HgCd4STe4 in R3m, no. 160, (0001)-plane biaxial strain: +1.6%, cell clamped out of plane | Stillinger-Weber (force field) (remark: without LO-TO splitting) | ω_max(Γ) 320 1/cm
Sn2Ge4SiC in Fmm2, no. 42 | HSE03 (remark: without LO-TO splitting) | ω_max(Γ) 567 1/cm
Al3Ni2 in Immm, no. 71 | DFT (PBEsol) (remark: without LO-TO splitting) | ω_max(Γ) 367 1/cm
Rh2Al2Sn in P-3m1, no. 164, in the Rh2In2Sn lattice | DFT (r2SCAN) (remark: without LO-TO splitting) | ω_max(Γ) 232 1/cm
hexagonal close-packed nickel | HISS (remark: without LO-TO splitting) | ω_max(Γ) 250 1/cm
Al3B2As5 in R3m, +1.2% biaxial strain in the (10-10) plane | hybrid DFT (HSE06) (remark: without LO-TO splitting) | ω_max(Γ) 664 1/cm
MgBeSbH in P3m1 | DFT (PBEsol) (remark: without LO-TO splitting) | ω_max(Γ) 1619 1/cm
Ta2Pd in P4/nmm | hybrid DFT (HSE06) (remark: without LO-TO splitting) | ω_max(Γ) 197 1/cm
Pd2InAl in P63/mmc | MACE-MPA-0 (machine-learned potential) (remark: without LO-TO splitting) | ω_max(Γ) 258 1/cm
CaMgZnAl in F-43m, at 6 GPa | PET-MAD-S 1.6 (machine-learned potential) (remark: without LO-TO splitting) | ω_max(Γ) 293 1/cm
GeSi3 in P2/m, no. 10, biaxially strained by -1.5% in the (010) plane | DFT (r2SCAN) (remark: without LO-TO splitting) | ω_max(Γ) 518 1/cm [experiment: Si0.75Ge0.25 (diamond-type random alloy, Fd-3m): highest zone-centre phonon = 502 cm⁻¹ (film, 300 K, Raman scattering)]
BaSrF2 in R-3m, no. 166, biaxially strained by -1.5% in the (0001) plane | PET-MAD-S 1.6 (machine-learned potential) (remark: without LO-TO splitting) | ω_max(Γ) 286 1/cm
BaSnWO6 in P312, no. 149, in the BaPtWO6 lattice | DFT (r2SCAN) (remark: without LO-TO splitting) | ω_max(Γ) 796 1/cm
MoCo3 in I4/mmm, no. 139 | SevenNet-0 (machine-learned potential) (remark: without LO-TO splitting) | ω_max(Γ) 224 1/cm
LiScNiSi in F-43m, no. 216 | DFT (r2SCAN) (remark: without LO-TO splitting) | ω_max(Γ) 456 1/cm
CuIn2 in Fm-3m | DFT (r2SCAN) (remark: without LO-TO splitting) | ω_max(Γ) 156 1/cm
MgZnIn2F6 in Fm-3m, no. 225 | DFT (r2SCAN) (remark: without LO-TO splitting) | ω_max(Γ) 464 1/cm
PdAg in C2/m, no. 12 | DFT (r2SCAN) (remark: without LO-TO splitting) | ω_max(Γ) 199 1/cm
omega-phase titanium, uniaxial strain ε = +2.4% along [1-100] | GFN1-xTB (tight binding) (remark: without LO-TO splitting) | ω_max(Γ) 278 1/cm
Ga2Al2As3Bi in Cmm2, no. 35 | DFT (r2SCAN) (remark: without LO-TO splitting) | ω_max(Γ) 354 1/cm
Au3AlGa2O6 in C2/m | DFT (r2SCAN) (remark: without LO-TO splitting) | ω_max(Γ) 692 1/cm
ScPd2Ga in P4/mmm | HSE12 (remark: without LO-TO splitting) | ω_max(Γ) 269 1/cm
SrZn2F6 in P-31m, no. 162, uniaxial strain ε = +1% along [1-100] | DFT (r2SCAN) (remark: without LO-TO splitting) | ω_max(Γ) 449 1/cm
tetragonal YC2 in I4/mmm, +2% biaxial strain in the (001) plane | HISS (remark: without LO-TO splitting) | ω_max(Γ) 1783 1/cm
In4As2NP in Cm, no. 8, uniaxial strain ε = +3% along [001] | DFT (PBEsol) (remark: without LO-TO splitting) | ω_max(Γ) 441 1/cm
F in C2/m, at 4.5 GPa | optB86b-vdW (remark: without LO-TO splitting) | ω_max(Γ) 942 1/cm
HfTe in I41md, no. 109 | LDA+SOC (remark: without LO-TO splitting) | ω_max(Γ) 194 1/cm
LuNbGe4 in Amm2, on the lattice of LuHfGe4 | DFT (r2SCAN) (remark: without LO-TO splitting) | ω_max(Γ) 226 1/cm
In3AlP3Sb in R3m, no. 160, +1.12% [0001]/[11-20] shear strain | DFT (PBEsol) (remark: without LO-TO splitting) | ω_max(Γ) 345 1/cm
BaCaBiSbO6 in R3, no. 146 | r2SCAN+D3(BJ) (remark: without LO-TO splitting) | ω_max(Γ) 680 1/cm
AgTlSe2 in R-3m, no. 166 | PET-MAD-S 1.6 (machine-learned potential) (remark: without LO-TO splitting) | ω_max(Γ) 132 1/cm
BaAl2S4 in I422 | DFT (PBEsol) (remark: without LO-TO splitting) | ω_max(Γ) 505 1/cm